First-principles data

Calculations on Pb2SbVO6 [Amm2] ((100)-plane biaxial strain: +2.25%) with PET-MAD-S 1.6 (machine-learned potential) yield a volume per atom of 18.0 Å³/atom.
Calculations on indium scandium nitride (InScN2) [P4/mmm] with PBEsol yield a volume per atom of 11.9 Å³/atom.
With PBE, we obtain for the La-Co-Ga-Sn compound La3Co2Ga5Sn4 [Immm] a volume per atom of 22.0 Å³/atom.
With PBEsol, we obtain for the V-Fe compound VFe [Pm-3m] a volume per atom of 11.4 Å³/atom. As measured, it has a volume of 12.32 Å³/atom (diffraction).
With PBEsol, we obtain for cobalt nickel silicide (CoNi3Si4) [R3] (-1% strain applied along the [0001] axis) a volume per atom of 10.9 Å³/atom.
With LDA, we obtain for macedonite (TiPbO3) a volume per atom of 12.1 Å³/atom. Experimentally, it has a volume of 12.63 Å³/atom (diffraction).
Calculations on R8 Si [R-3] with r²SCAN yield a volume per atom of 18.2 Å³/atom. When Si (Fd-3m) is measured, the volume is 20.02 Å³/atom (300 K, diffraction).
With rev-vdW-DF2, we obtain for Sn6S [P-31c] (+1% biaxial strain in the (0001) plane) a volume per atom of 26.6 Å³/atom.
Calculations on gallium aluminum arsenide (GaAl2As3) [Cm] with PBE yield a volume per atom of 23.7 Å³/atom.
Calculations on cristobalite-type BAsO4 [I-4] with r²SCAN yield a volume per atom of 11.4 Å³/atom. When it is measured, the volume is 11.26 Å³/atom (diffraction).
Calculations on lead mercury tin sulfide (Pb3HgSnS5) [I4mm] with PBEsol yield a volume per atom of 24.4 Å³/atom.
Calculations on SnCuO2 [P4mm] with PBE+D3(BJ) yield a volume per atom of 15.3 Å³/atom.
With RPBE, we obtain for the Ba-Al compound BaAl4 [I4/mmm] a volume per atom of 24.0 Å³/atom.
With LDA, we obtain for lead mercury sulfide (PbHgS2) [R-3m] (pressurized to 1 GPa) a volume per atom of 21.8 Å³/atom.
With PBE, we obtain for vanadium tantalum oxide (VTaO4) [Cmmm] a volume per atom of 11.3 Å³/atom.
Calculations on the Y-Cu-Al compound YCuAl [P-62m] with SevenNet-l3i5 (machine-learned potential) yield a volume per atom of 19.2 Å³/atom.
Calculations on Mg7Ti [P-6m2] (-0.75% biaxial strain in the (0001) plane) with SevenNet-l3i5 (machine-learned potential) yield a volume per atom of 21.8 Å³/atom.
Calculations on NdFe12B6 [R-3m] with PBE yield a volume per atom of 10.4 Å³/atom.
With PBE, we obtain for lutetium tantalum oxide (LuTaO4) [P-4m2] a volume per atom of 11.4 Å³/atom. Experimentally, LuTaO4 (P2/c) has a volume of 11.92 Å³/atom (diffraction).
With PBE, we obtain for rhombohedral BiFeO3 [R3c] (at 8 GPa) a volume per atom of 11.9 Å³/atom. In experiments on BiFeO3 (R3c) at ambient pressure, the volume is 12.40 Å³/atom (10 K, diffraction).
Calculations on platinum cadmium oxide (Pt3CdO6) [Cmmm] with rSCAN yield a volume per atom of 11.8 Å³/atom.
Calculations on Mo4S7Se [Cm] ((100)-plane biaxial strain: -1.6%) with GFN1-xTB (tight binding) (remark: doubtful: it relaxed to a cell whose proportions differ from the given one's by over 8%) yield a volume per atom of 17.7 Å³/atom.
Calculations on Sn3S5Se [P3m1] (+2% uniaxial strain along [11-20]) with PBE+D3 yield a volume per atom of 24.1 Å³/atom.
With PBEsol, we obtain for copper iron tin selenide (Cu2FeSnSe4) [I-42m] a volume per atom of 22.2 Å³/atom.
With r2SCAN+rVV10, we obtain for Sc2Ge2Te5 [P-3m1] ((0001)-plane biaxial strain: -2%) a volume per atom of 27.8 Å³/atom.
With MACE-MPA-0 (machine-learned potential), we obtain for Cu2SiO4 [I41/amd] (+1.5% strain applied along the [001] axis) (remark: doubtful: it relaxed to a cell whose proportions differ from the given one's by over 8%) a volume per atom of 11.8 Å³/atom.
Calculations on the Fe-Co-Pd compound Fe3Co2Pd2 [R3m] (-1.2% strain applied along the [0001] axis) with SevenNet-0 (machine-learned potential) yield a volume per atom of 13.2 Å³/atom.
Calculations on indium aluminum oxide (InAlO3) [C2/m] with SevenNet-l3i5 (machine-learned potential) yield a volume per atom of 11.2 Å³/atom.
With PBEsol, we obtain for calcium nickel phosphide (CaNi2P2) [I4/mmm] a volume per atom of 13.8 Å³/atom.
With PBEsol, we obtain for niobium molybdenum nitride (NbMoN2) [P-3m1] a volume per atom of 10.2 Å³/atom.
With CHGNet 0.3.0 (machine-learned potential), we obtain for beta-Sn ((001)-plane biaxial strain: +1.5%) a volume per atom of 30.5 Å³/atom. Experimentally, unstrained Sn (I41/amd) has a volume of 27.05 Å³/atom (diffraction).
With PET-MAD-S 1.6 (machine-learned potential), we obtain for Ge2SSe [R-3m] a volume per atom of 21.2 Å³/atom.